First-principles data

Within GGA-PBE, lanthanum yttriate (No. 8) is found to have an a-axis lattice constant of 13.77 Å, a unit-cell parameter b of 3.775 Å, a lattice parameter c of 9.103 Å and a cell angle beta (conventional cell) of 103.6 °.
The (11-20) facet of SrAlSnH (No. 156) (8.9 Å slab) was studied in HSE06, where its VBM depth below vacuum equals 4.1 eV.
Within GGA-PBE, La3In (No. 225) (remark: doubtful: the cell is unstable against strain in DFT) is found to have an elastic stiffness coefficient c11 of 22.51 GPa, an elastic stiffness coefficient c12 of 41.61 GPa and an elastic stiffness coefficient c44 of 22.72 GPa.
MgScSe2I (No. 119) was studied in GGA-PBEsol, where its average electron effective mass equals 0.59 m₀.
The (010) surface of FeNiB2 (Amm2) (4.4 Å film) was studied in GGA-PBE, where its surface energy γ equals 2.9 J m-2.
Within GGA-PBE, the (001) facet of GeTi2O6 (No. 5) (5.9 Å slab) is found to have an EA of 3.6 eV.
zinc blende iron mononitride was studied in PET-OMat-S (machine-learned potential), where its cell volume per atom equals 9 Å³ per atom. Experiment gives it a volume of 9.99 Å³/atom (diffraction).
A (001) film of aluminium nitride (about 8 Å thick, with scandium in place of the outermost aluminum) was studied in PW91, where its calculated minimum direct energy gap equals 0.367 eV.
Within GGA-PBE, CoAl2 (No. 139) is found to have a cell volume per atom of 13 Å³ per atom.
Within PET-OMat-S (machine-learned potential), the (11-20) facet of FeCoNi (No. 156) (6.0 Å slab) is found to have a surface energy γ of 2.2 J m-2.
Within HSE06@PBE, wurtzite-derived zinc silicon nitride is found to have a calculated minimum direct energy gap of 5.201 eV.
Within GGA-PBEsol, the (010) facet of Hf3CN2 (No. 71) (4.6 Å slab) (remark: doubtful: it includes the strain energy of another functional's geometry) is found to have a surface energy γ of 2.1 J m-2.